Ba4Sb2S (I4/mmm) was studied in PET-MAD-S 1.6 (machine-learned potential), where its V/N equals 43.7 Å³/atom.
Within r2SCAN, NbGeC2 (P3m1, trigonal) (-2% biaxial strain in the (0001) plane) is found to have a V/N of 12.8 Å³/atom.
Al8NiCoRh6 (I4/mmm, tetragonal) (+1.5% biaxial strain in the (001) plane) was studied in r2SCAN, where its V/N equals 13.0 Å³/atom.
Zn4Li3Mn (P4/mmm, tetragonal) was studied in PBEsol, where its V/N equals 13.9 Å³/atom.
Within r2SCAN, Mn5Fe (Cm) (-0.8% biaxial strain in the (100) plane) is found to have a V/N of 10.2 Å³/atom.
Within PBEsol, Zr3Mo2C2N3 (R3m) (at 5 GPa) is found to have a V/N of 11.1 Å³/atom.
La5As4Sb (I4/mmm, tetragonal) (-0.75% biaxial strain in the (001) plane) was studied in SG4, where its V/N equals 29.0 Å³/atom.
AlGa3NAs3 (Pmm2, orthorhombic) was studied in r2SCAN, where its V/N equals 19.1 Å³/atom.
Within r2SCAN, Co3MoW2 (Pmm2, orthorhombic) (-2.4% biaxial strain in the (010) plane) is found to have a V/N of 12.8 Å³/atom.
Within optB88-vdW, Co2NbZr2 (Immm, orthorhombic) is found to have a V/N of 16.9 Å³/atom.
Within WC, Zn4NiY (F-43m, cubic) is found to have a V/N of 15.4 Å³/atom.
Within PET-MAD-S 1.6 (machine-learned potential), Ta2Mg2O7 (C2/m, monoclinic) (-1.5% uniaxial strain along [100]) is found to have a V/N of 13.6 Å³/atom.
RhRuZrMg (P-42m, tetragonal) was studied in HSE06, where its V/N equals 15.9 Å³/atom.
GaPtV (Cmcm, orthorhombic) (-4.5% uniaxial strain along [010]) was studied in HSE06, where its V/N equals 14.7 Å³/atom.
Within HISS+SOC, W7Nb (P4/mmm, tetragonal) (at 8 GPa) is found to have a V/N of 15.6 Å³/atom.
Within PBEsol, PdMnP (P4/nmm, tetragonal) is found to have a V/N of 13.2 Å³/atom.
Within PET-OMat-S (machine-learned potential), Sn4Au4EuSr (P4mm, tetragonal) is found to have a V/N of 25.8 Å³/atom.
La5PSb4 (I4/mmm) was studied in PBEsol, where its V/N equals 32.2 Å³/atom.
Within r2SCAN, Co5W (Amm2, orthorhombic) is found to have a V/N of 11.5 Å³/atom.
Within r2SCAN, NbTaK2O6 (R3m, rhombohedral) is found to have a V/N of 12.8 Å³/atom.
Nb7Ge (I4/mmm) (-1.5% uniaxial strain along [110]) was studied in r2SCAN, where its V/N equals 17.6 Å³/atom.
μ-Co7Nb6 (at 10 GPa) was studied in PBEsol, where its V/N equals 12.7 Å³/atom.
Within r2SCAN, In2K2S3Te (C2, monoclinic) (-1% biaxial strain in the (010) plane) is found to have a V/N of 31.5 Å³/atom.
C2H4O2SSe (Pc, monoclinic) (at 6 GPa) was studied in rVV10, where its V/N equals 9.6 Å³/atom. Experimentally, C2H4O2SSe (Pc) at ambient pressure has a volume of 11.87 Å³/atom (173 K, diffraction).
Within r2SCAN, Sr2BaO3 (Immm, orthorhombic) (Immm order) is found to have a V/N of 18.5 Å³/atom.
Within PET-OMat-S (machine-learned potential), Al4Fe3Mn2 (P-3m1, trigonal) (at 12 GPa) is found to have a V/N of 11.5 Å³/atom.
NiCu5Co4 (P2/m, monoclinic) was studied in PET-OMat-S (machine-learned potential), where its V/N equals 11.4 Å³/atom.
Nb2Ti2Si3 (R-3m, rhombohedral) was studied in PBEsol, where its V/N equals 16.5 Å³/atom.
Within PBEsol, Al2CuCo2IrMn2 (I222, orthorhombic) is found to have a V/N of 12.1 Å³/atom.
Within PBEsol, Al3Nb4 (I4/mmm, tetragonal) is found to have a V/N of 17.0 Å³/atom.
V4MgCaO10 (Amm2, orthorhombic) was studied in HSE06, where its V/N equals 13.4 Å³/atom.
Pb3CdSnTe5 (R3m) (R3m order with 7% unlike pairs) was studied in PET-MAD-S 1.6 (machine-learned potential), where its V/N equals 33.2 Å³/atom.